| crystal | symmetry | system | theory | result | observed |
|---|---|---|---|---|---|
| LaPd2Sb2 (lanthanum palladium antimonide) | P4/nmm, tetragonal | - | r²SCAN | a-axis lattice constant 4.696 angstrom; c-axis length 10.42 angstrom | a = 4.568, c = 10.266 Å (polycrystal) |
| A15 Nb3Pb | Pm-3n, cubic | Ga_Pb center, 1 in 8 | GGA-PBE | a-axis lattice constant 5.346 angstrom; avg. dopant–NN distance (12 neighbors) 2.884 angstrom; change in cell volume per atom -1.140 % | - |
| La2Y3LuO9 (lanthanum yttrium lutetium oxide) | Cm, monoclinic | - | GGA-PBE | a-axis lattice constant 14.32 angstrom; lattice parameter b 3.583 angstrom; c-axis length 8.802 angstrom | - |
| WRuSi (tungsten ruthenium silicide) | P31m, trigonal | - | r²SCAN | a-axis lattice constant 6.166 angstrom; c-axis length 3.808 angstrom | - |
| Ge3N4 | I-43d, cubic | Ga_Ge center, 1 in 12 | GGA-PBE | a-axis lattice constant 6.894 angstrom; avg. dopant–NN distance (4 neighbors) 1.927 angstrom; change in cell volume per atom 0.897 % | - |
| MgZnO2 (magnesium zinc oxide) | R3m, rhombohedral | Li_Mg center, under +0.8% of biaxial strain in the (0001) plane ({111} on the underlying cubic axes), 25% Li | GGA-PBE | a-axis lattice constant 3.297 angstrom; c-axis length 15.74 angstrom; avg. dopant–NN distance (4 neighbors) 2.031 angstrom; change in cell volume per atom -0.528 % | - |
| cubic V3Si | - | As_Si center, 12.5% As | GGA-PBE | a-axis lattice constant 4.706 angstrom; avg. dopant–NN distance (12 neighbors) 2.657 angstrom; change in cell volume per atom 0.260 % | - |
| HgZnSiS4 | I-4, tetragonal | - | GGA-PBE | a-axis lattice constant 5.768 angstrom; c-axis length 9.839 angstrom | - |
| rutile GeO2 | P42/mnm | - | GGA-PBE | a-axis lattice constant 4.489 angstrom; c-axis length 2.906 angstrom | a = 4.395, c = 2.852 Å (argutite (tetragonal)) |
| delta3-MoN | - | S_N center (site 2 of 2), 1 in 16 | GGA-PBE | a-axis lattice constant 5.797 angstrom; c-axis length 5.727 angstrom; avg. dopant–NN distance (6 neighbors) 2.371 angstrom; change in cell volume per atom 2.750 % | - |
| Li-Ag-Al compound Li2AgAl | F-43m, cubic | - | r²SCAN | a-axis lattice constant 6.252 angstrom | a = 6.35 Å |
| BaPtSi3 (barium platinum silicide) | I4mm, tetragonal | Cs_Ba center, 1 in 5 | r²SCAN | a-axis lattice constant 4.430 angstrom; c-axis length 10.15 angstrom; avg. dopant–NN distance (17 neighbors) 3.412 angstrom; change in cell volume per atom 1.065 % | - |